DFT results

Rh2VO6 (P42/mnm) by r²SCAN → maximum magnetic moment on an individual atom 0.23 Bohr magnetons, saturation magnetization 0.11 T, spin polarization ratio at the Fermi energy (absolute value) 9 %
Cu5AlO4 (P-1) by r²SCAN → atomic volume 11 Å^3/atom
MnGeSb2 (I-42d) by r2SCAN+rVV10 → atomic volume 29 Å^3/atom
Ba2MgIrO6 (P-3m1) by r²SCAN → atomic volume 14 Å^3/atom
ScGe (Pm-3m) by the learned potential PET-MAD, at its own relaxed structure and not DFT's → mean atomic volume of the MLFF-optimized structure 19.19 Å^3/atom, ML-potential energy of formation for structures optimised with the same potential -0.522 eV atom⁻¹, ML-potential decomposition energy (negative if stable, all structures relaxed with the same potential) 379 meV per atom
In2GaTe4Br (C2), light: sun, lifetime: 1, gap: HSE06, bands: semilocal by AMSET (on r2SCAN's bands) → electron mobility in the cell 55.3 cm² V⁻¹ s⁻¹, hole drift mobility in the PV cell 12.9 cm² V⁻¹ s⁻¹
Sn2Si (Imm2) by r²SCAN → mass density 4.95 g/cm³, E_compound − E_competing phases 118 meV per atom, atomization energy per atom 3.61 eV atom⁻¹
Y2VMoO6 (P21/c) by r2SCAN+U → net magnetic moment μ 0.1 Bohr magnetons per atom
Bi2VTe5 (Pm) by r2SCAN+rVV10 → mass density 7.22 g/cm³, E_compound − E_competing phases 50 meV per atom, atomization energy per atom 3.14 eV atom⁻¹
Mn7Se8 (C2/m) by GGA-PBEsol → maximum magnetic moment on an individual atom 3.50 Bohr magnetons, saturation magnetization 0.17 T, spin polarization ratio at the Fermi energy (absolute value) 24 %, FM stabilisation energy against the most favourable competing order -133 meV per magnetic atom
Pd5Te3 (C2) by r2SCAN+rVV10 → atomic volume 21 Å^3/atom
AuGeNbO5 (P3) by r²SCAN → ΔHf -1.8 eV atom⁻¹
Fr4Sr3CaBi4 (P-42m) by r2SCAN+rVV10 → mass density 5.75 g/cm³, E_compound − E_competing phases 4 meV per atom
Mg3VN2Se2 (P21/c) by r2SCAN+rVV10 → ΔHf -1.1 eV atom⁻¹
CsRbAg2(NO3)2F2 (P-6m2), (11-21)-oriented surface by r²SCAN → surface energy per unit area 0.2 J/m2
CaNb6Ga (Cmcm) by r²SCAN → mass density 6.95 g/cm³, E_compound − E_competing phases 42 meV per atom, atomization energy per atom 5.55 eV atom⁻¹, N(EF) 1.13 per eV per atom
NaZr2TiSe6 (P-31m) by r²SCAN → shear modulus μ 17 GPa, elastic modulus 42 GPa
MgTiWO6 (P3) by r²SCAN → E_compound − E_competing phases 98 meV per atom
Cs2BaFeI5F (Cm) by r2SCAN+U → net magnetic moment μ 0.0 Bohr magnetons per atom
HfPtSi (Pnma) by r²SCAN → atomic volume 16 Å^3/atom; vs observed: volume 15.91 Å³/atom (diffraction)
La2YTi2N6 (I4/mmm) by r²SCAN (remark: the magnetic order is undecided) → net magnetic moment μ 0.0 Bohr magnetons per atom
AgCu2Se2 (P-4m2) by r2SCAN+rVV10 → ΔHf -0.1 eV atom⁻¹
GeNb2O7 (Cm) by r2SCAN+rVV10 → atomic volume 13 Å^3/atom
La2AlO4 (P21/c) by r²SCAN → theoretical VBM–CBM gap 0.6 eV
CuCrO3 (Im-3) by r2SCAN+U (remark: the magnetic order is undecided) → net magnetic moment μ 0.0 Bohr magnetons per atom
MgSc2GaZrN5 (P3m1) by r²SCAN → atomic volume 12 Å^3/atom
Mg9V7O16 (C2/m) by r2SCAN+U → theoretical lowest direct bandgap 2.35 eV
MnBe3 (I4/mmm) by r²SCAN (remark: the magnetic order is undecided) → maximum magnetic moment on an individual atom 1.01 Bohr magnetons, saturation magnetization 0.08 T, spin polarization ratio at the Fermi energy (absolute value) 51 %, FM stabilisation energy against the most favourable competing order -0.2 meV per magnetic atom
ScCo2Pt (Fmmm) by r²SCAN → atomic volume 15 Å^3/atom
Lu2Fe9Ga (P-6m2) by r²SCAN → mass density 8.71 g/cm³, E_compound − E_competing phases 81 meV per atom, atomization energy per atom 4.52 eV atom⁻¹, N(EF) 0.50 per eV per atom
Pd5Ag2Si3 (Pmc21) by r²SCAN → ΔHf -0.5 eV atom⁻¹
CoSbF6 (P-1) by r2SCAN+U+rVV10 (remark: the magnetic order is undecided) → net magnetic moment μ 0.1 Bohr magnetons per atom